| formula | space group | system | functional | volume [Å³ per atom] | experiment |
|---|---|---|---|---|---|
| Sc4RuCo | I422 | at p = 4 GPa | rev-vdW-DF2 | 18.1 | - |
| Y3CuO6 | P-1 | - | MACE-MPA-0 (machine-learned potential) | 13.4 | - |
| ordered In0.25Al0.625Ga0.125Te0.5S0.5 | Cm | - | PET-OMAD-S+D3(BJ) (machine-learned potential) | 24.8 | - |
| Cu3AsS4 | P-43m | - | DFT (PBEsol) | 17.1 | Cu3AsS4 (Pmn21): volume = 18.46 Å³/atom (diffraction) |